Hf2TiN3 (space group P-3m1, no. 164), -4.5% biaxial strain in the (0001) plane, other dimensions held
functional: WC
theoretical energy gap: 0.00 eV

Zn4GeSiO8 (space group I-4, no. 82)
functional: MACE-MPA-0 (machine-learned potential)
C44: 60.48 GPa
Poisson's ratio from the Hill-averaged bulk and shear moduli: 0.350
polycrystalline longitudinal sound velocity: 6.109 km s⁻¹
transverse sound velocity vt of the polycrystalline aggregate: 2.937 km s⁻¹
θD from elastic constants: 426.4 K

CdSnHg2Te4 (space group Pmmm)
functional: DFT (PBEsol)
volume per atom: 27.9 Å³/atom

SiO2 (space group Imma), +1.6% biaxial strain in the (100) plane
functional: non-SCC DFTB (tight binding)
volume per atom: 18.2 Å³/atom
experimental value: unstrained SiO2 (P3221): volume 12.56 Å³/atom (diffraction)

ZrSi5N8 (space group I-4, no. 82), +1.5% biaxial strain in the (001) plane
functional: PET-OMAD-S (machine-learned potential)
strain energy: 3.899 meV atom⁻¹
mean in-plane stress σ∥ (positive = tensile): 4.017 GPa

rock-salt CaSe (space group Fm-3m, no. 225)
functional: HSE06@PBE
theoretical energy gap: 3.21 eV
experimental value: band gap 3.85 eV (NaCl type, single crystal, 2 K, indirect, X conduction band to Gamma valence band)

Li8S (space group Immm, no. 71)
functional: DFT (PBEsol)
theoretical density: 0.787 g/cc
⟨dNN⟩: 2.489 Å
unit-cell parameter a: 6.690 Å
lattice constant b: 7.374 Å
lattice parameter c: 7.495 Å
mean first-shell distance ⟨R⟩ for the Li site: 3.029 Å

Bi3SbTe6 (space group R3m, no. 160), -1.6% biaxial strain in the (0001) plane
functional: PBE+D3
remark: doubtful: the gap is so narrow that the bands may be inverted
electron band mass: 0.09 m_e